According to r2SCAN meta-GGA, V3Mn3Sn2 (Pm) (remark: doubtful) has a N(E) within ~0.2 eV of EF of 0.680 states/eV per atom, a spin polarization near EF of 9.95 % and a maximum atom-resolved spin moment of 2.959 Bohr magnetons.

At the DFT-LDA level, a sheet of AsVSe4 (remark: doubtful) shows a N(E) within ~0.2 eV of EF of 0.364 states/eV per atom.

At the DFT (PBEsol) level, Pb2HfTiO6 (P4/mmm) (at 10 GPa) shows a calculated band gap of 1.6 eV.

According to DFT (PBE), Zr2TaMoC4 (C2/m) (-1.5% biaxial strain in the (100) plane) has a calculated band gap of 0.0 eV.

According to DFT (PBEsol), Sr2HfTiO6 (Amm2) (+2% biaxial strain in the (001) plane) has a strain energy per atom of 9.752 meV atom⁻¹ and an average of the two in-plane principal stresses (tension taken as positive) of 6.099 GPa.

At the r2SCAN meta-GGA level, Au3In (Cmmm) (remark: doubtful: it includes the strain energy of another functional's geometry) shows an energy per atom referenced to the P-3m1 structure of 59.16 meV atom⁻¹.

In experiments on HfTiO4 (orthorhombic alpha-PbO2 type, disordered, Pbcn), the formation enthalpy is -3.513 eV/atom (powder, 298 K, oxide-melt solution calorimetry with tabulated oxide enthalpies). At the DFT (PBE) level, HfTiO4 (I-4m2) shows a formation enthalpy of -3.2 eV atom⁻¹.

At the DFT (PBEsol) level, LiAuTa2O6 (R3) shows a D_calc of 9.629 g/cc, a ⟨dNN⟩ of 1.993 Å, a lattice constant a of 5.317 Å, a lattice constant c of 13.99 Å and a mean bond length between the Au site and its 3 nearest neighbours of 2.255 Å.

According to DFT (PBE), rock-salt SnP (Fm-3m) (+4.5% uniaxial strain along [001]) has a volume of 22 Å^3/atom.

At the HSE06 hybrid DFT level, TiSSe (P3m1) (on the lattice of SnSSe) shows a calculated band gap of 0.5 eV.

At the DFT (PBEsol) level, MgZnO2 (Pmn21) (+0.5% biaxial strain in the (001) plane) (remark: without LO-TO splitting) shows a highest-frequency Γ mode without LO–TO splitting of 581 cm^-1.

Measurements on Si (Fd-3m) find a Poisson's ratio of 0.28 (298 K), a Knoop hardness of 1150 kgf/mm² (cubic, 298 K), a longitudinal speed of sound of 9101 m/s, or 9.101 km/s, a transverse speed of sound of 5.84 km/s (approximate, anisotropic) and a Debye temperature of 645 K (diamond, 300 K). According to DFT-LDA, diamond cubic Si (Fd-3m) has a ν_VRH of 0.223, a HV (empirical estimate) of 9.942 GPa, an aggregate compressional wave velocity VP of 8.799 km/s, a speed of sound (shear waves, polycrystal) of 5.256 km/s and a Debye temperature from elastic constants of 642.7 K.

According to CHGNet 0.3.0+D3(BJ) (machine-learned potential), BiSbTe3 (R3m) (-2.25% biaxial strain in the (0001) plane) has a volume of 32 Å^3/atom.

At the revPBE+U level, Sr3Ti2SnO9 (P4/mmm) shows a calculated band gap of 2.4 eV.

At the revPBE level, a sheet of SnSb2Te4 shows an ionisation energy of 4.7 eV.

According to DFT (PBE), PbSnO3 (Amm2) (-2% uniaxial strain along [001]) has a d_max from Sn to its first coordination shell of 2.116 Å and a mean strain normal to the load axis of 0.483 %.